As measured, LiNb3O8 (P21/c) has a band gap of 3.76 eV (powder, diffuse reflectance). Within HSE06, LiNb3O8 [P21/c] is found to have a computed energy band gap of 4.64 eV.
Measurements on MgO3Sn (phase not stated) find an optical gap of 3.38 eV (film, direct allowed, spray-deposited from 1:1 Mg:Sn solution, annealed at 500 C, Tauc plot). MgO₃Sn [R3c] was studied in r2SCAN, where its computed energy band gap equals 3.18 eV.